Computed values

* löllingite (FeAs2): MACE-MPA-0+D3(BJ) (machine-learned potential) Hill-averaged shear modulus GH 116.5 GPa, Young's modulus (Voigt–Reuss–Hill average) 283.0 GPa, VRH Poisson's ratio 0.215, isotropic aggregate VP 6.362 km/s, vt (polycrystal) 3.834 km/s, ΘD (elastic) 519.2 K [observed: Debye temperature = 510 K (single crystal, calorimetric, specific heat)]
* LiBGeO4 (I-4), +1.2% isotropic strain within the (001) plane: SevenNet-0 (machine-learned potential) (remark: without LO-TO splitting) ω_max(Γ) 861 cm-1
* Sr2TiNbO6 (P4/mmm), +1.5% uniaxial strain along [100]: PET-MAD-S 1.6 (machine-learned potential) cell volume per atom 12.7 Å³ per atom
* β-InSe: DFT-HSE06 theoretical direct gap Eg,dir 1.012 eV [observed: band gap = 1.34 eV (as the energy of the lowest free exciton, at 17 K, by optical absorption, on a single crystal)]
* Sn2GeSeTe2 (P-3m1): DFT-PBE ΔHf -0.26 eV atom⁻¹
* SrAl2HfO6 (Imm2): DFT-PBEsol (remark: doubtful: it includes the strain energy of another functional's geometry) ΔHf -3.18 eV atom⁻¹
* TlBr (F-43m): DFT-PBEsol hole effective mass (harmonic mean over directions) 1.293 m_0 [observed: TlBr (cubic, Pm-3m): hole mass = 0.7 m_e (polaron)]
* ZrCuSiAs (P4/nmm): DFT-PBEsol ΔHf -0.69 eV atom⁻¹
* B2 W0.5Mo0.5 (Pm-3m), 6 GPa: EAM (force field) cell volume per atom 15.6 Å³ per atom
* Ga3Al2PSb4 (Imm2): DFT-PBE cell volume per atom 28.2 Å³ per atom
* tetradymite-type Sb2SeTe2, -0.75% isotropic strain within the (0001) plane: DFT-HSE06 (remark: doubtful: the step to a band edge, which was taken from another method's bands, may not hold here) theoretical bandgap 0.00 eV [observed: unstrained Sb2SeTe2 (R-3m): band gap = 0.34 eV (296 K, optical transmission)]
* Ba2TiNbO6 (P4/mmm), (001)-plane biaxial strain: +2%, cell clamped out of plane: DFT (LDA) density of states N(E) averaged over approximately EF ± 0.2 eV 0.226 states/eV per atom, strain energy 14.61 meV per atom, half-trace of the in-plane stress tensor (compression negative) 8.524 GPa
* HgGeI4, free-standing 2D crystal: DFT-PBE EA 5.05 eV
* Bi4AsO4Br (C2/m), -3% isotropic strain within the (001) plane: DFT-r2SCAN (remark: doubtful: the gap is so narrow that the bands may be crossed or inverted) theoretical bandgap 0.12 eV
* MgInCH (P4/mmm): rSCAN density of states N(E) averaged over approximately EF ± 0.2 eV 0.105 states/eV per atom
* ordered GeS0.25Se0.75 (Pm): rev-vdW-DF2 ΔHf -0.28 eV atom⁻¹